Simulation summary

Experimentally, CsO3Cl (R3m) has a volume of 19.67 Å³/atom (298 K, diffraction).
Q: What does PBE give for CsO₃Cl (No. 31)?
A: The volume is 21.3 Å³/atom.

Task: estimate the MACE-MPA-0 (machine-learned potential) result for BiAlO₃ (No. 160).
Answer: volume 11.7 Å³/atom

Task: estimate the PBE result for Cd₃SSe₂ (No. 44).
Answer: volume 28.7 Å³/atom

Task: estimate the PBE result for Sc₂BiAlO₆ (No. 148).
Answer: volume 12.7 Å³/atom

Q: What does r2SCAN give for Pb₄Hf₂TiSnO₁₂ (No. 107)?
A: The volume is 13.7 Å³/atom.

Q: What does PBEsol give for Al2NP (P3m1)?
A: The volume is 14.9 Å³/atom.

Q: What does PBE+D3(BJ) give for Bi₄Sb₄S₆TeSe₅ (No. 6)?
A: The volume is 26.3 Å³/atom.

Task: estimate the PBEsol result for HgZn₂Te₃ (No. 156).
Answer: volume 30.1 Å³/atom